With r²SCAN, we obtain for NaLiMnO<sub>3</sub> [Fdd2] a net spin moment of 0.50 μB/atom.

With PBEsol, we obtain for silicon carbide [P-6m2] an average volume per atom of 9.0 Å³/atom. In the lab, SiC (R3m) shows a volume of 10.34 Å³/atom (diffraction).

Calculations on Cu<sub>2</sub>GaAlO<sub>4</sub> [P-3m1] (+2% (0001) biaxial strain) with MACE-MPA-0 (machine-learned potential) yield a lowest Γ-point phonon frequency excluding acoustic modes (imaginary reported as negative) of 57.82 cm⁻¹.

Calculations on phenacite-type germanium(IV) nitride (+2% (0001) biaxial strain) with PBE yield a mean biaxial stress (tension positive) of 7.469 GPa.

With PBE, we obtain for CdHgSSe [P3m1] (uniaxially strained by +0.75% along [11-20]) (remark: without LO-TO splitting) a highest-frequency Γ mode without LO–TO splitting of 231 cm⁻¹.

With LDA, we obtain for Ge5C3 [P-43m] (remark: without LO-TO splitting) a highest-frequency Γ mode without LO–TO splitting of 616 cm⁻¹.

With PBE0@PBE, we obtain for Ga5AlP3As3 [Pm] (+3.6% biaxial strain in the (010) plane) a computed energy gap of 1.68 eV.

Calculations on BaCdF<sub>2</sub>Cl<sub>2</sub> [R-3m] with BLYP yield a heat of formation of -2.22 eV atom⁻¹.